EuAgSeF (P4/nmm): calculated and measured properties

Lattice constant a. Calculations give 4.062 Å with PBEsol. In the lab it is 4.154 Å (powder, Rietveld refinement) and 4.154 Å (293 K, diffraction).